Calculated properties

monoclinic As3 Cd2 P1 Si2 [C2, #5] by Boltzmann equation in r2SCAN → fractional contribution of intermode tunnelling to κ_ph at T = 300 K from the phonon Boltzmann equation in r2SCAN 0.71 %, max-to-min anisotropy ratio of the phonon thermal conductivity at 300 K from r²SCAN BTE calculations 1.20, κ_lat along the lowest-conductivity axis (T = 300 K, BTE, r²SCAN) 7.73 W/(m K), mean relative phonon linewidth at 300 K (BTE, r2SCAN) 0.97 %, avg. lattice thermal conductivity (LTC) at 300 K with the r2SCAN meta-GGA 8.45 W/(m K)
orthorhombic magnesium cadmium oxide MgCdO₂ [Pna2₁, #33] by r²SCAN → shear modulus of elasticity 32 GPa, elastic modulus 88 GPa
rhombohedral cadmium gallium oxide Cd₂Ga₂O₅ [R3m, #160] by HSE06 → calculated E_gap 1.42 eV
tetragonal TbZnSn₂ intermetallic [P4/nmm, #129] by r²SCAN (remark: 4f moments left out) → magnetic moment 0.00 μB per atom
orthorhombic hafnium carbodiimide [Pbcn, #60] by HSE06 → phonon thermal conductivity along a at 300 K from the BTE with HSE06 force constants 2.88 W/(m K), κ_L along b at 300 K (BTE, HSE06) 1.74 W/(m K), HSE06 lattice thermal conductivity κ_lat in the c direction at 300 K from the phonon Boltzmann equation 1.91 W/(m K), thermal-conductivity-weighted median phonon mean free path at 300 K from HSE06 BTE calculations 16.9 nm, average isotopically pure lattice thermal conductivity at 300 K (BTE, HSE06) 2.19 W/(m K), HSE06-BTE ratio of four-phonon to total scattering for heat-conducting modes at T = 300 K 32.3 %
rhombohedral As2 Ba1 Ni2 O8 [R3̄, #148] by r2SCAN+DMFT at 600 K with no U on the anions → DMFT-calculated linear absorption coefficient for 633 nm light 0.0 per μm, reflectivity at 633 nm (DMFT) 10 %
monoclinic GdZnIn₂ intermetallic [C2/m, #12] by r²SCAN → volume 23.2 Å^3/atom
orthorhombic magnesium cadmium selenide MgCd₂Se₃ [Cmc2₁, #36] by r2SCAN+rVV10 → enthalpy of formation -0.97 eV atom⁻¹
zinc gallate spinel by G₀W₀@r2SCAN → calculated G0W0 direct quasiparticle gap 5.32 eV
tetragonal BaPd₂Cd₉ intermetallic [I4₁/amd, #141] by r²SCAN → crystallographic density D_x 8.54 g/cm³, decomposition energy (negative if stable) -10 meV per atom, atomisation energy per atom 1.99 eV atom⁻¹, N(E_F) 0.57 per eV per atom
monoclinic mercury cadmium telluride HgCd₂Te₃ [Cc, #9] by r2SCAN+rVV10 → shear modulus of elasticity 13 GPa, elastic modulus 37 GPa
orthorhombic gallium aluminum nitride Ga₂AlN₃ [Imm2, #44] by Boltzmann equation in r2SCAN → fractional contribution of intermode tunnelling to κ_ph at T = 300 K from the phonon Boltzmann equation in r2SCAN 0.07 %, max-to-min anisotropy ratio of the phonon thermal conductivity at 300 K from r²SCAN BTE calculations 1.31, κ_lat along the lowest-conductivity axis (T = 300 K, BTE, r²SCAN) 113.78 W/(m K), mean fractional phonon linewidth ⟨Γ/ω⟩ at T = 300 K from r²SCAN 0.3 %, isotropic average of the lattice thermal conductivity tensor at 300 K (Boltzmann transport, r2SCAN meta-GGA) 126.73 W/(m K)
tetragonal silver orthogermanate [P4₂/n, #86] by r²SCAN → volume 15.2 Å^3/atom; vs measured: Ag4GeO4 (P-1): volume 14.52 Å³/atom (diffraction)
TbAl2 [Fd-3m] by r²SCAN (remark: 4f moments left out) → magnetic moment 0.00 μB per atom; vs measured: saturation moment per atom 2.7 μB (C15)
Co2FeSi [Fm-3m] by r2SCAN, for the best-conducting or the mean polarisation → first plasmon energy E_p (best-conducting or mean polarisation) 1.31 eV
monoclinic Ba₁₁Cd₈Bi₁₄ intermetallic [C2/m, #12] by r²SCAN → crystallographic density D_x 7.28 g/cm³, decomposition energy (negative if stable) 4 meV per atom, atomisation energy per atom 2.74 eV atom⁻¹, N(E_F) 0.11 per eV per atom
monoclinic zirconium tin oxide ZrSnO₄ [P2/c, #13], temperature: 300 by r²SCAN → κ_ph ∥ c (300 K, BTE, r2SCAN) 13.24 W/(m K)
inverse spinel nickel gallate [Imma, #74] by r2SCAN+U, with HSE06's ε∞ → static dielectric constant ε_0 9.9
orthorhombic Sc₃IrZn₂ intermetallic [Cmmm, #65] by r²SCAN → crystallographic density D_x 7.14 g/cm³, decomposition energy (negative if stable) 4 meV per atom, atomisation energy per atom 4.36 eV atom⁻¹, N(E_F) 0.59 per eV per atom
NaInCl4 [P2/c], temperature: 300, carriers: electrons, doping: 19 by AMSET in r2SCAN with spin-orbit coupling → μ_n at 300 K from AMSET 10.6 cm² V⁻¹ s⁻¹, S (AMSET, n_e = 10¹⁹ cm⁻³, T = 300 K) -217 uV/K, peak n-type thermoelectric power factor S²σ at 300 K from AMSET 2.7 μW/(cm K²)
orthorhombic barium magnesium fluoride [Cmc2₁, #36] by r2SCAN, of the electrons alone, at long wavelengths → birefringence magnitude 0.027, index of refraction (n) 1.500; vs measured: refractive index 1.4678 (at 532 nm, along c)
monoclinic As3 Ga5 Te3 [Pc, #7] by rev-vdW-DF2 → enthalpy of formation -0.30 eV atom⁻¹
hexagonal B1 Ca3 O3 P1 [P6₃/mmc, #194] by r²SCAN → magnetic moment 0.00 μB per atom
orthorhombic Ca₃Ni₂Sn₇ intermetallic [Cmmm, #65], (110) face, without spin polarization by r2SCAN+rVV10 → work function Φ 4.17 eV